DFT results

Calculations on AgTeO3 (#14) with r2SCAN yield a cell volume per atom of 15.1 Å3/atom.

Calculations on Y4CuAu3Si4 (#194) with r2SCAN yield a cell volume per atom of 20.2 Å3/atom.

With r2SCAN+rVV10, we obtain for Bi6Hf9Te16 (#147) a cell volume per atom of 32.3 Å3/atom.

Calculations on RbHf2Zr3N6 (#164) with r2SCAN yield a cell volume per atom of 13.2 Å3/atom.

Calculations on orthorhombic BeSiN2 (Pna21) with r2SCAN yield a cell volume per atom of 8.3 Å3/atom. In experiments on it, the volume is 8.36 Å³/atom (diffraction).

With r2SCAN, we obtain for gallium(III) arsenide a cell volume per atom of 22.8 Å3/atom. In the lab, it shows a volume of 22.59 Å³/atom (diffraction).

With r2SCAN, we obtain for VMoC (#157) a cell volume per atom of 11.6 Å3/atom.

Calculations on Cu2WO4 (#141) with r2SCAN+U+rVV10 yield a cell volume per atom of 14.0 Å3/atom. In experiments on Cu2WO4 (P1), the volume is 12.58 Å³/atom (diffraction).

Calculations on Ta3Ru8Sn5 (#123) with r2SCAN yield a cell volume per atom of 16.1 Å3/atom.

With HSE06+D3, we obtain for YCuTe2 (#160) a cell volume per atom of 27.6 Å3/atom.

Calculations on LiCu4Cd10Ga5S20 (#3) with r2SCAN yield a cell volume per atom of 22.0 Å3/atom.

With HSE06+D3, we obtain for BaLaAsO (#14) a cell volume per atom of 25.4 Å3/atom.

With r2SCAN, we obtain for ordered Mg1.5Hg0.5Pt3Ga (#143) a cell volume per atom of 16.2 Å3/atom.

With HSE06+D3, we obtain for V2O5 (Pnma) a cell volume per atom of 12.0 Å3/atom. When V2O5 (Pmmn) is measured, the volume is 12.80 Å³/atom (292 K, diffraction).

With r2SCAN+rVV10, we obtain for Tl2CdTiTe4 (#121) a cell volume per atom of 32.1 Å3/atom.

With r2SCAN+D4, we obtain for orthorhombic germanium monosulfide a cell volume per atom of 21.3 Å3/atom. Experimentally, it has a volume of 20.48 Å³/atom (diffraction).